Simulation summary

When Rh2Sm (space group Fd-3m) is calculated with r2SCAN, the a-axis lattice constant is 7.557 angstrom. Measurements on it find a = 7.537 Å (powder X-ray diffraction at room temperature).
We ran LAK on lacunar spinel V4GaSe8 (space group F-43m) and found that its calculated electronic band gap is 0.00 eV. Measurements on it find a band gap of 0.17 eV (cubic lacunar spinel, single crystal, 300 K, infrared reflectivity).
We ran PBE on InBiBa2S5 (space group Cmc2_1) and found that its formation energy from the elements is -1.28 eV per atom.
When AlB2-type CrB2 is calculated with PBE0, the atomic volume is 7.9 Å³ per atom. In experiments on it, the volume is 7.82 Å³/atom (diffraction).
We ran BEEF-vdW on double perovskite WCaSr2O6 (space group P2_1/c) and found that its atomic volume is 14.4 Å³ per atom. In experiments on it, the volume is 13.84 Å³/atom (293 K, diffraction).
We ran PBE0 on cubic Laves phase Ir2La and found that its a-axis lattice constant is 7.672 angstrom. Measurements on it find a = 7.686 Å (C15 Cu2Mg type).
When Nb3CuO8 (space group P2_1/c) is calculated with revPBE, the a-axis lattice constant is 7.729 angstrom, the lattice parameter b is 5.088 angstrom, the lattice parameter c is 15.651 angstrom and the β angle is 106.67 degrees. When it is measured, a = 7.536 Å (powder X-ray diffraction, on the paper's own axes).
When BaKB5O9 (space group P2_1/c) is calculated with r2SCAN, the crystal cohesive energy is 6.42 eV per atom.
When Ca2N (space group R-3m) is calculated with BEEF-vdW, Reuss's bound, as under hydrostatic pressure, the bulk elastic modulus is 32 GPa. Experiment gives Ca2N (R-3m) a bulk modulus of 45 GPa (synchrotron powder XRD in a diamond-anvil cell at room temperature).
We ran AM05 on tetragonal KBH4 and found that its formation energy from the elements is -0.35 eV per atom. In the lab, KBH4 (Fm-3m) shows a formation enthalpy of -229 kJ/mol, or -0.396 eV/atom.
When Li2GeO3 (space group Cmc2_1) is calculated with SCAN (remark: without LO-TO splitting), the highest optical phonon frequency at Γ is 824 cm⁻¹.
When Mo2S3 (space group P2_1/m) is calculated with PBE+D3, the net spin moment is 0.00 μ_B/atom.
We ran PBE on hcp Ru and found that its longitudinal elastic wave velocity is 6.87 km/s, its S-wave velocity VS is 4.01 km/s and its Debye temperature (ΘD) is 552 K. Experimentally, Ru (P63/mmc) has a longitudinal speed of sound of 6.534 km/s (298 K), a transverse speed of sound of 3.93 km/s (single crystal, 295 K) and a Debye temperature of 580 K (A3).
When RuO2 (space group Pa-3) is calculated with optB86b-vdW, the atomic volume is 9.5 Å³ per atom. Experimentally, RuO2 (P42/mnm) has a volume of 10.46 Å³/atom (diffraction).
When Ti3AlC2 (space group P63/mmc) is calculated with LDA, the atomic volume is 12.1 Å³ per atom.
We ran r2SCAN on inverse spinel Fe2CuO4 (space group Imma) and found that its spin contribution to the Cu magnetic moment is 0.61 μ_B and its spin contribution to the Fe magnetic moment is 3.79 μ_B.
We ran PBE on wurtzite GaN and found that its ε(0) is 10.9. In experiments on it, the static permittivity is 9 (wurtzite).
We ran r2SCAN, harmonic on AlTi2C MAX phase (remark: the same as without the splitting, since it is a metal in r²SCAN) and found that its ω_max(Γ) with LO-TO splitting is 650 cm⁻¹.
We ran r2SCAN+U on brownmillerite Co2Sr2O5 (space group Ima2) and found that its a-axis lattice constant is 16.047 angstrom, its lattice parameter b is 5.494 angstrom and its lattice parameter c is 5.382 angstrom. Measurements on it find a = 5.47, b = 5.574, c = 15.745 Å (brownmillerite, on the paper's own axes).
We ran HSE06+D3 on Sc5Ge3 (space group P6_3/mcm) and found that its a-axis lattice constant is 7.815 angstrom and its lattice parameter c is 5.763 angstrom. Experiment gives it a = 7.94, c = 5.88 Å (hexagonal).
When V2AlC MAX phase (space group P63/mmc) is calculated with rev-vdW-DF2, the formation energy from the elements is -0.56 eV per atom. Measurements on it find a formation enthalpy of -188 kJ/mol (give or take 0.037, at 298 K, from a reaction's equilibrium temperature).
We ran RPBE on face-centered cubic Pt and found that its longitudinal elastic wave velocity is 3.79 km/s, its S-wave velocity VS is 1.52 km/s and its Debye temperature (ΘD) is 204 K. Experimentally, Pt (Fm-3m) has a longitudinal speed of sound of 4152 m/s (polycrystal), a transverse speed of sound of 1.76 km/s and a Debye temperature of 225 K (fcc, 298 K).
We ran HSE06 on Na2ZnSn2S6 (space group Fdd2) and found that its calculated electronic band gap is 2.87 eV. In the lab, Na2ZnSn2S6 (Fdd2) shows a band gap of 2.71 eV (orthorhombic).
We ran optB86b-vdW on orthorhombic V2O5 (space group Pmmn) and found that its formation energy from the elements is -2.41 eV per atom. When it is measured, the formation enthalpy is -1550.2 kJ/mol, or -2.2952 eV/atom (298 K).
We ran PBEsol on B1 ZrC and found that its formation energy from the elements is -0.92 eV per atom. Experimentally, it has a formation enthalpy of -197 kJ/mol (cubic).
When BN (space group F-43m) is calculated with r2SCAN, the ε(0) is 7.0. Measurements on it find a static permittivity of 7.1 (cubic, 300 K, IR reflectivity).
We ran revPBE on rock-salt RbI (space group Fm-3m) and found that its bulk elastic modulus is 7 GPa. Measurements on it find a bulk modulus of 10.6 GPa (rocksalt, 293 K).
We ran r2SCAN on monteponite (CdO) and found that its crystal cohesive energy is 3.19 eV per atom. As measured, CdO (Fm-3m) has a cohesive energy of 3.1916 eV per atom (cubic, 0 K).
We ran r2SCAN on orthorhombic W3Al2O12 and found that its c44 is 52.8 GPa and its c66 is 32.1 GPa.
When α-Bi2O5Se is calculated with PBE (remark: of the electrons alone, at long wavelengths), the refractive index (RI) is 2.23 and the refractive index anisotropy (Δn) is 0.165.
We ran PBEsol on Ni2MnIn (space group Fm-3m) and found that its atomic volume is 13.2 Å³ per atom. In the lab, it shows a volume of 14.01 Å³/atom (diffraction).
When A15 V3Ge is calculated with r2SCAN+D4, the modulus of elasticity in shear (isotropic) is 67.0 GPa, the effective isotropic Young modulus Y is 181 GPa, the isotropic transverse contraction ratio is 0.349, the c11 is 299 GPa, the c12 is 151 GPa and the c13 is 151 GPa. When V3Ge (Pm-3n) is measured, the C11 is 286.6 GPa (A15, single crystal, 77 K) and the C12 is 108.2 GPa (A15, single crystal, 298 K).